r²SCAN run on NaBaAgHfS4 (#112) finished: median optical transition energy = 5.993 eV
PBEsol run on PtPd2NiGe4 (Pm) finished: DOS near EF (about ±0.2 eV) = 0.286 states/eV per atom
WC run on BaSrCrNbO6 (#216), spin-unpolarized (remark: doubtful: it includes the strain energy of another functional's geometry) finished: energy relative to the FM-initialized state = 1165 meV per Cr atom
rMS-RPBEl run on NaLiPb2S3 (sodium lithium lead sulfide) (#8) finished: calculated band gap = 1.33 eV
HSE06 run on antiperovskite Sr3SnO (#221), [110], [001] shear strain component = +4.5% finished: calculated band gap = 0.20 eV
HSE06 run on HfFe4Al8 (I4/mmm), at 7.5 GPa finished: calculated band gap = 0.00 eV
r²SCAN run on TiNb2Al (P42/mmc) finished: V/N = 17.2 Å³/atom
r²SCAN run on CdHg2ZnTe4 (cadmium mercury zinc telluride) (#115) finished: me* = 0.03 m_0
rVV10 run on C6H4BClF3AsO2 (#15) finished: calculated band gap = 2.69 eV
PBEsol run on Zr2Ag2Tl3Sn intermetallic (#69) finished: formation enthalpy = -0.15 eV per atom
MACE-MPA-0 (machine-learned potential) run on MnCr2Co3 intermetallic (#12) finished: K0 = 180 GPa
PBEsol run on ZnMnGe (zinc manganese germanide) (#129) (remark: not the ground state) finished: formation enthalpy = -0.08 eV per atom
r²SCAN run on CaMoO4 (calcium molybdenum oxide) (#88), external pressure of 16 GPa finished: me* = 3.48 m_0
LDA run on KSbBr4 (#12) (remark: doubtful: it includes the strain energy of another functional's geometry) finished: formation enthalpy = -1.25 eV per atom
PBEsol run on Hf2MnCo3 intermetallic (#166), (0001) plane strained biaxially by -1.5% (remark: doubtful) finished: MCA energy (positive for easy-axis anisotropy) = -0.233 meV/atom, magneto-crystalline anisotropy energy (MAE) per volume (positive values favour an easy axis) = -2.889 MJ/m³
PET-OMat-S (machine-learned potential) run on ZrAg3 intermetallic (#221) finished: K0 = 91 GPa
PBEsol run on Zr4MoN5 (zirconium molybdenum nitride) (#166) finished: DOS near EF (about ±0.2 eV) = 0.446 states/eV per atom
HSE06 run on TiNiCu4Al2 intermetallic (#47) finished: formation enthalpy = -0.12 eV per atom
LDA run on cubic NbCo2Sn finished: V/N = 13.7 Å³/atom [observed: volume 14.56 Å³/atom (diffraction)]
LDA run on NbV3 intermetallic (#129), same cell size and shape as HfV3 finished: DOS near EF (about ±0.2 eV) = 1.560 states/eV per atom
r²SCAN run on ScAgTiSe4 (Imma) finished: density ρ = 5.142 g cm⁻³, average nearest-neighbor distance ⟨dNN⟩ = 2.591 Å, a = 7.640 Å, unit-cell parameter b = 7.908 Å, unit-cell edge length c = 11.04 Å, ⟨d⟩ from the Ti site to its 6 NNs = 2.587 Å
PBEsol run on La2TaNbO8 (lanthanum tantalum niobium oxide) (#5), (100) plane strained biaxially by -2.25% finished: total energy per atom referenced to zero strain = 9.550 meV/atom, mean biaxial stress (tension positive) = -5.190 GPa
MACE-MPA-0 (machine-learned potential) run on PbMnWO6 (lead manganese tungsten oxide) (#149) finished: K0 = 91 GPa
BLYP run on Ca2HgO3 (Immm) finished: minimum optical phonon frequency ω_min at the Γ point (imaginary modes negative) = 61.72 cm-1
MACE-MPA-0 (machine-learned potential) run on InGa2NAs2 (#44) finished: K0 = 72 GPa
r²SCAN+D3(BJ) run on C2HgN2 (#122), [110], [001] shear strain component = +3% finished: calculated lowest direct band-gap energy E_dir = 5.173 eV
PBEsol run on AsPO4 (#88), external pressure of 6 GPa finished: calculated band gap = 3.27 eV
PBEsol run on WCo5 intermetallic (#65) finished: density ρ = 12.14 g cm⁻³, average nearest-neighbor distance ⟨dNN⟩ = 2.448 Å, a = 3.529 Å, unit-cell parameter b = 10.51 Å, unit-cell edge length c = 3.530 Å, ⟨d⟩ from the W site to its 12 NNs = 2.508 Å
PBEsol run on AuSbAs (P213) finished: minimum optical phonon frequency ω_min at the Γ point (imaginary modes negative) = 47.35 cm-1
SevenNet-0 (machine-learned potential) run on TaNb3W2Mo6 intermetallic (#71), external pressure of 3 GPa finished: V/N = 16.5 Å³/atom
r²SCAN+D4 run on C17H15NO4 (#1), external pressure of 3 GPa finished: V/N = 8.1 Å³/atom [observed: C17H15NO4 (P1) at ambient pressure: volume 10.02 Å³/atom (293 K, diffraction)]
DD-r²SCANH run on CsTlF2 (cesium thallium fluoride) (#38), same cell size and shape as RbTlF2 finished: calculated lowest direct band-gap energy E_dir = 5.546 eV